First-principles data

When AsCd2Sb3Sn2 (space group C2) (ε_[100] = -1.5%, uniaxial) is calculated with HSE06, the atomic volume is 33 A^3/atom.

When bromine chloride (space group Cmcm) ((100) biaxial strain, ε = +0.5%) is calculated with rVV10 (remark: doubtful: it relaxed to a cell whose proportions differ from the given one's by over 8%), the atomic volume is 29 A^3/atom.

When CoMoPtTa (space group P-1) is calculated with PET-OMat-S (machine-learned potential), the atomic volume is 15 A^3/atom.

We ran r²SCAN on PdNi2InSb (space group P3m1) and found that its atomic volume is 16 A^3/atom.

We ran LDA on In2N4ScY (space group I4/mmm) (pressure: 16 GPa) and found that its atomic volume is 12 A^3/atom.

When In2Mg6Sr (space group P4/mmm) is calculated with PBEsol+U, the atomic volume is 25 A^3/atom.

When L12 InPt3 (space group Pm-3m) ((111) biaxial strain, ε = -0.8%) is calculated with PET-OMAD-S (machine-learned potential), the atomic volume is 16 A^3/atom. Measurements on unstrained InPt3 (Pm-3m) find a volume of 15.86 Å³/atom (diffraction).

When AlPd5 (space group C2/m) is calculated with HSE06, the atomic volume is 15 A^3/atom.

When N2VW (space group Pmm2) is calculated with SCAN+rVV10, the atomic volume is 9 A^3/atom.

When CaNRh (space group P4_2/mmc) is calculated with r²SCAN, the atomic volume is 16 A^3/atom.

We ran PET-OMAD-S (machine-learned potential) on NaBaHgSb (space group F-43m) and found that its atomic volume is 31 A^3/atom.

We ran r²SCAN+SOC on FeHfNiSi2 (space group I-4m2) (ε_[001] = -2.4%, uniaxial) and found that its atomic volume is 13 A^3/atom.